Crystal	Symmetry	Method	Volume [Å³ per atom]	lab value
Gd8 H3 K8 N3 O13	R-3m, #166	r²SCAN	16	-
Ba3 Ge3 O12 Y2	Ia-3d, #230	r²SCAN	15	-
GaCl2F	Immm	r²SCAN	20	-
SnCN2	Cm	r²SCAN+rVV10	18	-
Mg1 Ni2 O3	P4/mmm, #123	r²SCAN+U	9	-
Si3C5	I-42m	r²SCAN	9	-
Ru2 Sc1 Zr1	Fm-3m, #225	r²SCAN	17	-
K4ZnAs2	R-3m	r²SCAN+rVV10	36	volume = 36.67 Å³/atom (293 K, diffraction)
Cr3 Te4	C2/m, #12	r²SCAN	25	-
Ca3O(CO4)	Pnma	r²SCAN	11	-
orthorhombic perovskite KHgF$_{3}$	-	r²SCAN	17	KHgF3 (Cmmm): volume = 17.15 Å³/atom (diffraction)
Si1 Zr1	Cmmm, #65	r²SCAN	18	Si1 Zr1 (Cmcm): volume = 17.49 Å³/atom (diffraction)
CsIr2As2	I4/mmm	r²SCAN+rVV10	24	-
Cu1 Mg23 Mo7 N32 Re1	P1, #1	r²SCANh	13	-
Bi4 O15 Te1 W2	P1, #1	r²SCAN+U	13	-
FeAl10Mo9O30	P1	r²SCAN+U	12	-